Fe2RuPd2Ni3 [Pmm2] (-0.75% biaxial strain in the (010) plane) was studied in PET-OMat-S (machine-learned potential), where its average volume per atom equals 12.6 Å³/atom.
Within PBEsol+D3(BJ), In2PAs [Pmn21] is found to have an average volume per atom of 25.8 Å³/atom.
Within r2SCAN, Cd4SSe2Te [Pm] (+1% biaxial strain in the (001) plane) is found to have an average volume per atom of 29.8 Å³/atom.
Within PET-MAD-S 1.6 (machine-learned potential), Ge is found to have an average volume per atom of 23.0 Å³/atom. In the lab, it shows a volume of 22.63 Å³/atom (298 K, diffraction).
HfZrN2 [C2/m] was studied in PBE, where its average volume per atom equals 12.0 Å³/atom.
NaLaHf2O6 [P4/mmm] was studied in MACE-MPA-0 (machine-learned potential), where its average volume per atom equals 13.8 Å³/atom.
BiBa2NbO6 [P4/mmm] was studied in PBE, where its average volume per atom equals 16.2 Å³/atom.
Within PBE+D3(BJ), 1T-SnSSe is found to have an average volume per atom of 24.0 Å³/atom.
Within LDA, MgZn3O4 [P3m1] (+1.5% uniaxial strain along [0001]) is found to have an average volume per atom of 11.6 Å³/atom.
hcp Co (-3% biaxial strain in the (0001) plane) was studied in SevenNet-l3i5 (machine-learned potential), where its average volume per atom equals 10.2 Å³/atom. In experiments on unstrained Co (P63/mmc), the volume is 11.08 Å³/atom (diffraction).
Within PBE, dhcp Al [P63/mmc] (+3% biaxial strain in the (0001) plane) is found to have an average volume per atom of 17.0 Å³/atom. Experiment gives unstrained Al (Fm-3m) a volume of 16.60 Å³/atom (diffraction).
Within PBEsol, thiospinel NiCo2S4 (-1.2% biaxial strain in the (110) plane) is found to have an average volume per atom of 13.7 Å³/atom.
Within SevenNet-l3i5 (machine-learned potential), SnGeSi2O8 [Pm] (-1.5% biaxial strain in the (100) plane) is found to have an average volume per atom of 9.3 Å³/atom.
Na2SiO3 [Cmc21] (+2.4% biaxial strain in the (010) plane) was studied in PET-MAD-S 1.6 (machine-learned potential), where its average volume per atom equals 13.1 Å³/atom. Experimentally, unstrained Na2SiO3 (Cmc21) has a volume of 12.58 Å³/atom (diffraction).
Within PBE, Pt3Cd [Pm-3m] is found to have an average volume per atom of 16.5 Å³/atom.
Within r2SCAN, cubic GeTe is found to have an average volume per atom of 26.4 Å³/atom. Experimentally, it has a volume of 26.81 Å³/atom (diffraction).